Calculated properties

According to rVV10, C₁₀H₁₀Au₂Cl₂N₂Se₂ [P1̄] (remark: without LO-TO splitting) has a highest optical phonon frequency at Γ of 3376 cm^-1.
At the r2SCAN+rVV10 level, ZnPd₂MnSc₄ [R3̄m] shows a V/N of 17.2 Å³/atom.
At the r2SCAN+D3(BJ) level, C₆HF₂N₃O₆ [C2] shows a V/N of 12.4 Å³/atom.
According to PBEsol, Li₂TeF₆ [P3̄1m] (33% unlike-species pairs, P3̄1m ordering) has a total energy with respect to the P3̄1m configuration with 67% unlike-atom pairs of 442.7 meV per atom.
According to N12, Ca8Te3SeH8 [C2/m] (on the lattice of Sr8Te3SeH8) has a calculated band gap of 1.07 eV.
According to r2SCAN+rVV10, Ga₂InZn₃Co₈Ti₂ [I4/mmm] has a DOS near EF (about ±0.4 eV) of 0.416 states/eV per atom.
According to rSCAN, chalcopyrite GaAgTe₂ has a calculated smallest direct gap of 0.704 eV. In the lab, it shows a band gap of 1.32 eV.
According to PBEsol+D3, CaSeF [C2/m] has an orientationally averaged effective hole mass (harmonic average) of 2.284 m₀.
At the r2SCAN+D3(BJ) level, alpha-nitrogen (N) (external pressure of 4 GPa) shows a V/N of 14.5 Å³/atom.
At the PBEsol level, SnFeAg₂S₄ [Fmm2] shows a V/N of 21.8 Å³/atom. Experiment gives SnFeAg2S4 (I-42m) a volume of 22.57 Å³/atom (diffraction).
According to PET-OMat-S (machine-learned potential), TlFe₅ [P4/mmm] has a compression modulus of 104 GPa.
According to HISS, VNi2Al [P4/mmm] (+2% biaxial strain in the (001) plane, other dimensions held) has a calculated band gap of 0.00 eV. Experiment gives unstrained VNi2Al (Heusler, Fm-3m) a band gap of 0 eV (a metal, no gap).
According to PBEsol, Hg₂PoTe [P4/mmm] (under uniaxial strain of +2% in the [110] direction) has a V/N of 28.5 Å³/atom.
According to PBEsol, InTlNa₂Cl₄ [Imma] has an electron effective mass m* of 0.54 m₀.
According to PBEsol, Sc5NbRu8In2 [P2/m] (remark: without LO-TO splitting) has a highest optical phonon frequency at Γ of 295 cm^-1.
At the HSE06 level, CoTi₃S₆ [R3] (55% unlike-species pairs, R3 ordering) shows a maximum local spin moment of 2.403 μB.
At the SevenNet-l3i5 (machine-learned potential) level, Ni₂Co₂RuSi₁₀ [R3m] (+2.4% [0001] uniaxial strain, lateral dimensions fixed) shows an E_strain of 5.187 meV per atom and a uniaxial tensile stress (negative in compression) of 5.024 GPa.
At the HSE06 level, cubic perovskite TaSrO₃ [Pm3̄m] (+3% biaxial strain parallel to (110)) shows a V/N of 13.5 Å³/atom.
According to rVV10, CoTaSe₅ [Cmcm] (using the TaCoTe₅ cell parameters) (remark: doubtful: the cells may be in different spin or electronic states, so their differences needn't come from the stated change) has a DOS near EF (about ±0.4 eV) of 0.775 states/eV per atom.
According to rVV10, IrOBr [Pmmn] has a V/N of 18.5 Å³/atom.
At the SG4 level, In₃AgN₂Se₂ [P4̄m2] shows a DOS near EF (about ±0.2 eV) of 0.175 states/eV per atom.
At the PBEsol level, PtNiMg₄S₈ [C2/m] (under uniaxial strain of -1.6% in the [100] direction) shows a V/N of 19.0 Å³/atom.
According to r2SCAN, Al₁₀Cu₂PtIr₃ [Amm2] has a DOS near EF (about ±0.4 eV) of 0.266 states/eV per atom.
According to rVV10, V₄W₂NbTa₂ [C2/m] (remark: doubtful: it includes the strain energy of another functional's geometry) has a formation enthalpy of 0.02 eV per atom.